Computed values

orthorhombic YCo3Ni2 intermetallic (Cmmm, orthorhombic) was studied in GGA-PBEsol, where its volume equals 13.1 Å³/atom.
orthorhombic lutetium silver selenide LuAgSe2 (P212121, orthorhombic) was studied in GGA-PBEsol, where its volume equals 22.8 Å³/atom.
orthorhombic tantalum niobium tungsten oxide TaNb2WO8 (Cmm2, orthorhombic) was studied in SevenNet-0 (machine-learned potential) (remark: doubtful: it relaxed to a cell whose proportions differ from the given one's by over 8%), where its volume equals 12.4 Å³/atom.
triclinic sodium silver chloride NaAg4Cl5 (P-1, triclinic) was studied in GFN1-xTB (tight binding), where its volume equals 20.7 Å³/atom.
monoclinic BiScSb2Se2Te4 (Pm, monoclinic) was studied in GGA-PBE, where its volume equals 33.4 Å³/atom.
titanium(IV) oxide(B) was studied in PBE+U, where its volume equals 12.6 Å³/atom. As measured, TiO2 (P42/mnm) has a volume of 10.39 Å³/atom (diffraction).
CdCl2-type cadmium dibromide (R-3m, rhombohedral) was studied in PBE+D3(BJ), where its volume equals 29.0 Å³/atom.
Within r²SCAN, MgGeAs2 (I-42d) is found to have a volume of 24.7 Å³/atom.
Within PET-OMAD-S (machine-learned potential), rhombohedral dicesium oxide (Cs2O) (R-3m, rhombohedral) is found to have a volume of 36.3 Å³/atom. When it is measured, the volume is 33.10 Å³/atom (diffraction).
Within MACE-MPA-0 (machine-learned potential), YAl3P4 (Cm) is found to have a volume of 22.9 Å³/atom.
Within PET-OMat-S (machine-learned potential), orthorhombic lithium silver aluminum nitride Li2AgAlN2 (Pmn21, orthorhombic) is found to have a volume of 10.7 Å³/atom.
sulvanite-type Cu3TaS4 (P-43m) was studied in PET-OMat-S (machine-learned potential), where its volume equals 21.1 Å³/atom.
rhombohedral FeNiC2O6 (R-3, rhombohedral) was studied in CHGNet 0.3.0 (machine-learned potential), where its volume equals 9.8 Å³/atom.
Within r²SCAN, orthorhombic InAlSbAs (Pmn21, orthorhombic) is found to have a volume of 28.5 Å³/atom.
cubic barium titanium trisulfide (BaTiS3) (Pm-3m, cubic) was studied in MACE-MPA-0 (machine-learned potential), where its volume equals 22.4 Å³/atom. In experiments on BaTiS3 (P63/mmc), the volume is 22.92 Å³/atom (diffraction).
Within GFN1-xTB (tight binding), 2H-Si0.5Ge0.5 is found to have a volume of 23.2 Å³/atom.
Within LDA, orthorhombic cadmium magnesium zinc oxide CdMgZn2O4 (Amm2, orthorhombic) is found to have a volume of 13.0 Å³/atom.
cubic nickel ruthenium silicide Ni3RuSi8 (Pm-3m, cubic) was studied in optB88-vdW, where its volume equals 14.2 Å³/atom.
InGaO3 II was studied in GGA-PBEsol, where its volume equals 11.5 Å³/atom. In the lab, InGaO3 (P63/mmc) shows a volume of 11.42 Å³/atom (diffraction).
Within PET-MAD-S 1.6+D3(BJ) (machine-learned potential), monoclinic titanium tin sulfide TiSn2S6 (C2/m, monoclinic) is found to have a volume of 21.8 Å³/atom.
Within PET-MAD-S 1.6 (machine-learned potential), rhombohedral ordered PbSe0.5Te0.5 (R-3m, rhombohedral) is found to have a volume of 32.4 Å³/atom.
zinc-blende InP (F-43m) was studied in PBE+D3(BJ), where its volume equals 25.5 Å³/atom. In experiments on it, the volume is 25.41 Å³/atom (diffraction).
rhombohedral TlLiIBr (R3m, rhombohedral) was studied in r²SCAN, where its volume equals 31.5 Å³/atom.
rhombohedral ordered Ga0.5In1.5O3 (R3, rhombohedral) was studied in GGA-PBEsol, where its volume equals 11.9 Å³/atom.